{"compound": "1T-titanium disulfide", "system": "titanium-site bismuth, under +1% of biaxial strain in the (0001) plane, 1 in 9", "method": "MACE-MPA-0 (machine-learned potential)", "remark": "doubtful: it includes the strain energy of another functional's geometry", "substitution energy [eV]": 4.56}
{"compound": "SnO2", "space_group": "P63mc", "method": "rev-vdW-DF2", "electron effective mass [electron masses]": 0.24, "experimental value": "SnO2 (P42/mnm): electron mass 0.3 m_e (density-of-states)"}
{"compound": "AlN", "space_group": "F-43m", "system": "neutral H interstitial, 32-atom cell, N-rich", "method": "SevenNet-0 (machine-learned potential)", "formation energy [eV]": 1.34}
{"compound": "NbMo5(010) surface", "space_group": "#65", "system": "13.3 Å film", "method": "PBE", "density of states within about 0.2 eV of the Fermi level [states/eV per atom]": 0.693}
{"compound": "Hf2ZrS6", "space_group": "#12", "system": "two-dimensional structure, 2 layers", "method": "vdW-DF-C09", "cleavage energy [J/m²]": 0.47}
{"compound": "Sr2HfTiO6(100) surface", "space_group": "#87", "system": "5.7 Å film", "method": "PBE", "ionization energy [eV]": 5.35}
{"compound": "Si3GeSn2", "space_group": "P3m1", "method": "PBEsol", "density of states within about 0.4 eV of the Fermi level [states/eV per atom]": 0.056}
{"compound": "L12 NiAu3", "space_group": "#221", "method": "PET-OMAD-S (machine-learned potential)", "volume [Å³ per atom]": 15.3}
{"compound": "γ-TaNO", "method": "PBE", "volume [Å³ per atom]": 13.7, "experimental value": "volume 13.51 Å³/atom (diffraction)"}
{"compound": "Pt3Li2", "space_group": "#12", "method": "PBEsol", "remark": "doubtful", "density of states within about 0.4 eV of the Fermi level [states/eV per atom]": 0.457}
{"compound": "PdTe2", "space_group": "P-3m1", "method": "PBEsol", "lattice constant a [Å]": 4.034, "lattice constant c [Å]": 5.086, "experimental value": "a = 4.024, c = 5.113 Å (113 K, diffraction)"}
{"compound": "rhombohedral vanadium sesquioxide(0001) surface", "system": "9.5 Å film", "method": "PBEsol", "density of states within about 0.2 eV of the Fermi level [states/eV per atom]": 0.608, "spin polarisation near the Fermi level [%]": 29.61}